DFT results

Within r2SCAN+D3(BJ)-ATM+SOC, D024 TiPt3 [#194] is found to have an E_form of -0.90 eV per atom.
A sheet of Sb2SeTe2 [P-1] (1 layer) was studied in r2SCAN+D3(BJ), where its E_form equals -0.12 eV per atom.
MgSc2B6 [#191] was studied in r2SCAN+SOC, where its E_form equals -0.67 eV per atom.
ordered Ba2Zn0.25Hg0.75As0.5P1.5 [#1] was studied in N12 (remark: doubtful: it includes the strain energy of another functional's geometry), where its E_form equals -0.74 eV per atom.
Within HSE06+D3(BJ), Sb4As2TeSe3 [Cm] (remark: doubtful: it includes the strain energy of another functional's geometry) is found to have an E_form of -0.13 eV per atom.
Within PET-OMAD-S (machine-learned potential), Y4RhAl [#216] is found to have an E_form of -0.51 eV per atom.
Within rev-vdW-DF2, Bi4Sb2Se4S2Te3 [#2] is found to have an E_form of -0.28 eV per atom.
Within PET-OMat-S (machine-learned potential), PtPd3Te8 [#164] is found to have an E_form of -0.37 eV per atom.
SrMg2InGe [#107] was studied in r²SCAN, where its E_form equals -0.47 eV per atom.
PtSe2 [#205] was studied in GGA-PBEsol, where its E_form equals -0.24 eV per atom.
beta-quartz GeO2 was studied in revTPSS, where its E_form equals -1.59 eV per atom. Measurements on GeO2 (phase not stated) find a formation enthalpy of -2 eV/atom (298 K).
Within r²SCAN, FrNa2Li3P2 [R-3m] is found to have an E_form of -0.50 eV per atom.
Na2Li2V4SeS7 [Cm] was studied in GGA-PBEsol, where its E_form equals -1.17 eV per atom.
ordered Cs1.5Rb0.5NaAs [#156] was studied in HSE, where its E_form equals -0.37 eV per atom.
Within r2SCAN+SOC, Ca3AuIn3Ge2 [#189] (remark: doubtful: it includes the strain energy of another functional's geometry) is found to have an E_form of -0.69 eV per atom.
CuCd2GaTe4 [I-42m] was studied in GGA-PBEsol, where its E_form equals -0.29 eV per atom.
Within HSE06+D3(BJ), a two-dimensional (2D) nanosheet of In3Ga3STe5 [#8] (1-layer slab) (remark: doubtful: it includes the strain energy of another functional's geometry) is found to have an E_form of -0.30 eV per atom.
CoIrPt4Al8 [C2/m] was studied in MACE-MPA-0 (machine-learned potential), where its E_form equals -0.91 eV per atom.
Within LAK, ordered ZrSe0.5TeS0.5 [#8] (remark: doubtful: it includes the strain energy of another functional's geometry) is found to have an E_form of -1.28 eV per atom.
RuCoNi [#107] was studied in r2SCAN+rVV10 (remark: doubtful: it includes the strain energy of another functional's geometry), where its E_form equals 0.17 eV per atom.
TaNb2W5 [#63] was studied in PET-OMat-S (machine-learned potential), where its E_form equals -0.06 eV per atom.
Within DFT-LDA, Rb2ScAgF6 [R-3] is found to have an E_form of -3.10 eV per atom.
Within GGA-PBEsol, chalcopyrite CuInS2 [I-42d] is found to have an E_form of -0.52 eV per atom. In experiments on it, the formation enthalpy is -221.7 kJ/mol.
Within optB88-vdW, Sc7Ge2Te2 [Imm2] (remark: doubtful: it includes the strain energy of another functional's geometry) is found to have an E_form of -0.82 eV per atom.